DFT results

Experimentally, Si3N4 (Fd-3m) has a band gap of 5.05 eV. cubic Si3N4 was studied in B3LYP, where its theoretical smallest valence-to-conduction band separation at the same k-point equals 5.31 eV.
In the lab, GaP (F-43m) shows a shear modulus of 56 GPa (polycrystal, 298 K), a Young's modulus of 142 GPa, a Poisson's ratio of 0.31 (single crystal), a C11 of 141 GPa and a C12 of 65.2 GPa (zinc blende). Within vdW-DF-cx, cubic GaP is found to have an effective isotropic shear modulus μ of 51.8 GPa, an isotropic Young's modulus of 128 GPa, an isotropic Poisson's ratio of 0.240, an elastic constant C11 of 131 GPa, an elastic constant C12 of 58.3 GPa and an elastic constant C13 of 58.3 GPa.
Measurements on YPt3 (Pm-3m) find a volume of 16.93 Å³/atom (diffraction). Within PBE0, AuCu3-type YPt3 is found to have an atomic volume of 17 Å3/atom.
In the lab, AgAlS2 (I-42d) shows a band gap of 3.19 eV (single crystal, 300 K, thermoreflectance). chalcopyrite AgAlS2 was studied in LAK, where its theoretical smallest valence-to-conduction band separation at the same k-point equals 2.90 eV.
spinel Sn3N4 (space group Fd-3m) was studied in r2SCAN+D3, where its formation energy equals 0.0 eV per atom.
monoclinic Mo2S3 (space group P2_1/m, monoclinic) was studied in optB86b-vdW, where its spin magnetic moment μS on the molybdenum atom equals 0.00 μ_B.
Measurements on CuGaTe2 (I-42d) find a formation enthalpy of -168.2 kJ/mol. Within rev-vdW-DF2, chalcopyrite CuGaTe2 (space group I-42d) is found to have a formation energy of -0.2 eV per atom.
Measurements on Cs2MgGe3Se8 (P212121) find a = 7.663, b = 12.724, c = 17.772 Å (293 K, diffraction, on the paper's own axes). Cs2MgGe3Se8 (space group P212121) was studied in rev-vdW-DF2, where its a equals 7.681 Å, its b-axis length equals 12.568 Å and its unit-cell parameter c equals 17.928 Å.
In the lab, AlN (P63mc) shows an electronic permittivity of 4.6. Within GGA-PBE, w-AlN is found to have a high-frequency relative permittivity of 4.55.
α-Nb2C (space group Pnma, orthorhombic) was studied in optB88-vdW, where its a equals 10.982 Å, its b-axis length equals 3.101 Å and its unit-cell parameter c equals 4.980 Å.
When ThS2 (Pnma) is measured, the formation enthalpy is -626.3 kJ/mol (298 K). Within SCAN, PbCl2-type ThS2 (space group Pnma, orthorhombic) is found to have a formation energy of -2.3 eV per atom.
chalcocyanite (CuSO4) was studied in PBE0, where its theoretical smallest valence-to-conduction band separation at the same k-point equals 4.68 eV.
Within r2SCAN+D4, filled skutterudite CeFe4P12 (space group Im-3) is found to have an effective isotropic shear modulus μ of 149 GPa, an isotropic Young's modulus of 347 GPa, an isotropic Poisson's ratio of 0.167, an elastic constant C11 of 385 GPa, an elastic constant C12 of 67.9 GPa and an elastic constant C13 of 67.9 GPa.
As measured, KBr (Fm-3m) has a = 6.597 Å (rock salt). Within BLYP, rock-salt KBr (space group Fm-3m, cubic) is found to have an a of 6.816 Å.
Experiment gives MoBr3 (Pmmn) a volume of 28.53 Å³/atom (diffraction). orthorhombic MoBr3 (space group Pmmn, orthorhombic) was studied in optB88-vdW, where its atomic volume equals 29 Å3/atom.
Measurements on CaTiSiO5 (C2/c) find a bulk modulus of 131.4 GPa (titanite structure, A2/a, isothermal, high-pressure phase, fit to data above 3.6 GPa, K' fixed at 4, high-pressure X-ray diffraction). titanite (CaTiSiO5) (space group C2/c, monoclinic) was studied in GGA-PBEsol, where its incompressibility equals 129 GPa.
orthorhombic Ba3Dy2P4S16 (space group Pbcn, orthorhombic) (r2SCAN-optimized structure) was studied in DD-r2SCANH (remark: 4f levels left out), where its theoretical Eg equals 4.1 eV.
Experimentally, Ni2HfAl (Fm-3m) has a = 6.08 Å. Heusler Ni2HfAl (space group Fm-3m) was studied in revTPSS, where its a equals 6.017 Å.
In the lab, P4S3 (Pnma) shows a = 10.456, b = 9.548, c = 13.625 Å (diffraction, on the paper's own axes). Within GGA-PBE, alpha-P4S3 is found to have an a of 11.401 Å, a b-axis length of 10.365 Å and a unit-cell parameter c of 16.375 Å.
Measurements on AlOCl (Pmmn) find a = 3.61, b = 3.62, c = 7.67 Å (diffraction, on the paper's own axes). AlOCl (space group Pmmn) was studied in optB86b-vdW, where its a equals 3.158 Å, its b-axis length equals 3.638 Å and its unit-cell parameter c equals 7.819 Å.
In the lab, MnBr2 (P-3m1) shows a = 3.868 Å (CdI2 type). trigonal MnBr2 (space group P-3m1, trigonal) was studied in rVV10, where its a equals 3.872 Å and its unit-cell parameter c equals 6.180 Å.
Within r2SCAN+rVV10, cubic Ru2VSi (space group Fm-3m, cubic) is found to have an a of 5.884 Å.
In the lab, CePt (Cmcm) shows a = 3.884, b = 10.845, c = 4.516 Å (diffraction, on the paper's own axes). Within GGA-PBEsol, orthorhombic CePt (space group Cmcm, orthorhombic) is found to have an a of 3.795 Å and a unit-cell parameter c of 4.340 Å.
When Fe3C (Pnma) is measured, a = 5.09 Å (oP16, on the paper's own axes). cementite (Fe3C) was studied in r2SCAN+rVV10, where its a equals 5.160 Å, its b-axis length equals 6.520 Å and its unit-cell parameter c equals 4.532 Å.